Simulation summary

1. CrCl3, ultrathin sheet: revPBE max. atomic spin moment m_s 2.740 μ_B
2. RuHf2NbO8 (space group Cmm2): GGA-PBE max. atomic spin moment m_s 0.791 μ_B
3. Rb4MoSe3S (space group No. 160): HSE06@PBE max. atomic spin moment m_s 1.389 μ_B
4. Hf2TiVO8 (space group No. 21): GGA-PBEsol max. atomic spin moment m_s 0.919 μ_B
5. GeCrTe3 (space group No. 148), ultrathin sheet, number of layers: 2: LDA+U max. atomic spin moment m_s 3.408 μ_B
6. CaCoSi2O6 (space group No. 15): HSEsol max. atomic spin moment m_s 2.729 μ_B [experiment: ordered moment = 3.3 μB (for Co, neutron powder diffraction)]
7. NiBr2 (space group No. 166), ultrathin sheet, 1-layer-thick film: LDA (VWN) max. atomic spin moment m_s 1.343 μ_B
8. RbFeCl3 (space group No. 194): HSE06 max. atomic spin moment m_s 3.644 μ_B [experiment: ordered moment = 2 μB (for Fe, 1.6 K, neutron powder diffraction)]
9. Mn2NiAuSb2 (space group R3m), (11-20) surface, 4.3 Å film: GGA-PBEsol (remark: doubtful: differences from other cells or methods may come from unequal k-meshes, smearings or other settings) max. atomic spin moment m_s 3.884 μ_B
10. rutile-type CoF2, (001)-oriented surface, 6.4 Å thick layer: GGA-PBEsol max. atomic spin moment m_s 2.650 μ_B
11. InTe, Cd incorporated on the In sublattice in a sheet, 1 out of 18: r2SCAN+D3(BJ) max. atomic spin moment m_s 0.083 μ_B
12. NiCu (space group P-6m2), Co substituting for Cu, 8.33% Co: GGA-PBEsol (remark: doubtful) max. atomic spin moment m_s 1.694 μ_B
13. hübnerite (MnWO4): GGA-PBE max. atomic spin moment m_s 4.376 μ_B [experiment: ordered moment = 4.6 μB (for Mn, at a low temperature, by neutron powder diffraction, on a polycrystal)]
14. MnNiCl4 (space group No. 65): GGA-PBE max. atomic spin moment m_s 4.292 μ_B
15. MnBi2Te4 (space group No. 166), ultrathin sheet, 1-layer-thick film: LDA max. atomic spin moment m_s 4.586 μ_B
16. O3-type NaCrS2 (space group No. 166), (11-20)-oriented surface, 3.5 Å thick layer: GGA-PBEsol max. atomic spin moment m_s 2.797 μ_B
17. YScGaN3 (space group No. 156), C incorporated on the N sublattice (next to 3 Ga and 3 Sc), 1 out of 12: mBJ max. atomic spin moment m_s 0.346 μ_B
18. Na5NiSO2 (space group No. 123): GGA-PBEsol max. atomic spin moment m_s 0.778 μ_B
19. ordered CrCl1.5Br1.5, ultrathin sheet: GGA-PBEsol max. atomic spin moment m_s 2.801 μ_B
20. β-CrPO4: r²SCAN (remark: not the ground state) max. atomic spin moment m_s 2.862 μ_B [experiment: ordered moment = 2.5 μB (β, CrVO4 type, for Cr, neutron diffraction)]
21. α-TiCl3 (space group No. 148), ultrathin sheet, number of layers: 2: HSE06 max. atomic spin moment m_s 0.918 μ_B
22. rutile VO2 (space group No. 136), (100)-oriented surface, 4.5 Å thick layer: GGA-PBEsol (remark: doubtful: differences from other cells or methods may come from unequal k-meshes, smearings or other settings) max. atomic spin moment m_s 0.757 μ_B
23. Al7P3As2Sb2 (space group No. 160), neutral Sb vacancy defect (site 1 of 2), supercell size: 56 atoms: optB88-vdW max. atomic spin moment m_s 0.207 μ_B
24. CuSiO3 (space group No. 51), ultrathin sheet, 1-layer-thick film: LDA (remark: not the ground state) max. atomic spin moment m_s 0.569 μ_B